Calculated properties

[PBE0@PBE] α-quartz silicon(IV) oxide(0001) in P3_121, 7.3 Å film: valence band maximum below the vacuum level = 10.3 eV; vs measured: SiO2 (amorphous): ionisation energy = 9.4 eV
[DFT-PBEsol] ZnCdTe2(110) in I-42d, 4.5 Å film: valence band maximum below the vacuum level = 5.4 eV
[revPBE+D3(BJ)] vacancy-ordered double perovskite dicesium tin hexaiodide(111), 13.9 Å film: valence band maximum below the vacuum level = 5.4 eV; vs measured: Cs2SnI6 (Fm-3m): ionisation energy = 5.94 eV (powder, 300 K, UPS)
[DFT (LDA)] cadmium dichloride in R-3m, 2D slab, 2 layers: valence band maximum below the vacuum level = 8.1 eV
[rev-vdW-DF2] Pt2SSe3 in Cm, 2D slab, 2 layers (remark: doubtful): valence band maximum below the vacuum level = 5.5 eV
[DFT (LDA)] B1 yttrium(III) nitride(001), 9.8 Å film: valence band maximum below the vacuum level = 3.5 eV
[DFT-PBEsol] sphalerite zinc monoselenide(110), 12.0 Å film: valence band maximum below the vacuum level = 5.7 eV; vs measured: ionisation energy = 6.82 eV ((110) face)
[PBE+D3] zinc-blende indium monoantimonide(110), 14.1 Å film: valence band maximum below the vacuum level = 4.5 eV; vs measured: ionisation energy = 4.77 eV (single crystal, (110) face, 300 K, p-type, 5e14 cm-3, photoelectric emission)
[DFT (LDA)] TaNbWSe4S2 in Cm, sheet, 1 layer (remark: doubtful): valence band maximum below the vacuum level = 5.9 eV
[HSE06@PBE] PbSrF4(11-20) in R-3m, 8.4 Å film: valence band maximum below the vacuum level = 7.5 eV
[LDA+U] ZnGeN2 in R3m, (11-20) surface, 4.8 Å film: valence band maximum below the vacuum level = 6.0 eV
[DFT-PBEsol] VCa2N3(001) in C2/c, 11.5 Å film: valence band maximum below the vacuum level = 4.5 eV